Simulation summary

Q: What does GGA-PBEsol give for Pt2Si [P63/mmc]?
A: The N(E) within ~0.2 eV of E_F is 0.410 states/eV per atom.

Task: estimate the SevenNet-l3i5 (machine-learned potential) result for Zn [R-3m].
Answer: C11 74.37 GPa, C12 71.56 GPa, C13 74.43 GPa, C33 87.07 GPa and C44 7.20 GPa

Q: What does SevenNet-0 (machine-learned potential) give for BaAl2ZrO6 [I-42m]?
A: The wavenumber of the lowest-lying optical phonon at the Brillouin zone centre (negative if imaginary) is -210.8 cm^-1.

Task: estimate the GGA-PBE result for a sheet of Hf3ZrSe4Te4 (+3% biaxial strain in its plane).
Answer: strain-induced change in total energy 12.15 meV per atom and avg. in-plane σ_2D (tension > 0) 1.488 N/m

Task: estimate the GGA-PBE result for Be3HgS2Te2 [R3m] (remark: doubtful).
Answer: static dielectric constant ε_0 12.2

Q: What does WC give for HfTiN2 [C2/m] (on the lattice of HfZrN2)?
A: The calculated bandgap is 0.00 eV.

Task: estimate the GGA-PBEsol result for NiCo2Si3 [P4/mmm].
Answer: N(E) within ~0.2 eV of E_F 0.654 states/eV per atom, Drude plasma energy ħω_p averaged over directions 4.939 eV, ħω_p,ab 5.372 eV, Drude plasma energy ħω_p along the c axis 3.931 eV, bulk resistivity × MFP, directional mean 8.774 10⁻¹⁶ Ω m² and ρ_0λ within the basal plane 7.292 10⁻¹⁶ Ω m²

Task: estimate the PBEsol+D3(BJ) result for SiGeO4 [I41md] (+1% uniaxial strain parallel to [001]).
Answer: strain-induced change in total energy 1.338 meV per atom and longitudinal stress in uniaxial tension (+) or compression (−) 5.115 GPa

Task: estimate the vdW-DF-cx result for a 2D sheet of SnPt2S2Te3Se (uniaxial ε = +1.2% along the shortest lattice translation).
Answer: harmonic mean of the directional hole effective masses 0.854 m₀

In the lab, unstrained NbSi2 (P6222) shows a band gap of 0 eV (a metal, no gap).
Task: estimate the GGA-PBEsol result for C40 NbSi2 [P6422] (-3.6% biaxial strain in the (0001) plane).
Answer: calculated bandgap 0.00 eV

Task: estimate the LDA result for Ni4TiPbO8 [F-43m] (fixed Ni4TiGeO8 cell).
Answer: net magnetization 0.52 Bohr magnetons per atom

Task: estimate the r²SCAN result for Si8C7Ge [Pm] (+2% biaxial strain in the (100) plane).
Answer: N(E) within ~0.4 eV of E_F 0.069 states/eV per atom

Q: What does GGA-PBE give for BiCu3S3 [R-3] ((0001) plane strained biaxially by -0.8%)?
A: The strain-induced change in total energy is 0.887 meV per atom and the mean in-plane stress (negative in compression) is -0.955 GPa.

Q: What does r²SCAN give for CoIrGeSi [Pmn21]?
A: The N(E) within ~0.2 eV of E_F is 0.533 states/eV per atom.

Task: estimate the GGA-PBE result for SrIn2Ag [P4/mmm] (+3% strain along [100], no Poisson relaxation).
Answer: N(E) within ~0.2 eV of E_F 0.391 states/eV per atom, average electron speed at the Fermi level 6.383 10⁵ m/s and longitudinal stress in uniaxial tension (+) or compression (−) 1.411 GPa

Experimentally, Ni (Fm-3m) has a volume of 10.94 Å³/atom (293 K, diffraction).
Q: What does RPBE give for Ni?
A: The V/N is 11.3 Å³ per atom.